Simulation summary

When InGaAl2Sb4 in P-4m2, #115 is calculated with PET-MAD-S 1.6 (machine-learned potential), the bulk modulus B is 48 GPa.

When Ga<sub>4</sub>NAs<sub>2</sub>Sb in I-42m is calculated with PET-OMat-S (machine-learned potential), the second-order elastic constant C<sub>44</sub> is 58.40 GPa, the Poisson's ratio from the Hill-averaged bulk and shear moduli is 0.242, the aggregate compressional wave velocity V<sub>P</sub> is 4.832 km/s, the aggregate shear-wave velocity V<sub>S</sub> is 2.820 km/s and the θ<sub>D</sub>^el is 336.6 K.

When Cu3Au-type Ni<sub>3</sub>In is calculated with DFT-r2SCAN, the mass per unit volume is 9.547 g cm⁻³, the mean distance to the closest neighbouring atom is 2.615 angstrom, the a-axis lattice constant is 3.699 angstrom and the mean In-site bond distance (CN = 12) is 2.615 angstrom. As measured, Ni3In (Pm-3m) has a = 3.75 Å (powder).

We ran DFT-r2SCAN on CuGaO2 in I-42d and found that its volume per atom is 12 Å^3/atom. Measurements on CuGaO2 (R-3m) find a volume of 11.32 Å³/atom (diffraction).

We ran DFT-PBEsol on CdTiWO<sub>6</sub> in P312 (remark: doubtful) and found that its CBM effective mass is 1.40 m0.

We ran PET-OMAD-S (machine-learned potential) on Re<sub>3</sub>Ru<sub>5</sub> in P-6m2 (remark: without LO-TO splitting) and found that its top zone-centre optical mode is 236 cm^-1.

When Cs<sub>2</sub>Rb<sub>2</sub>Mg<sub>3</sub>CdP<sub>4</sub> in Fmm2 is calculated with DFT-r2SCAN, the E<sub>form</sub> is -0.7 eV/atom.

We ran DFT-r2SCAN on AlLaZnIn2 in I-4m2 (on the lattice of MgLaZnIn2) and found that its mean distance to the closest neighbouring atom is 2.915 angstrom and its mean Al-site bond distance (CN = 4) is 2.767 angstrom.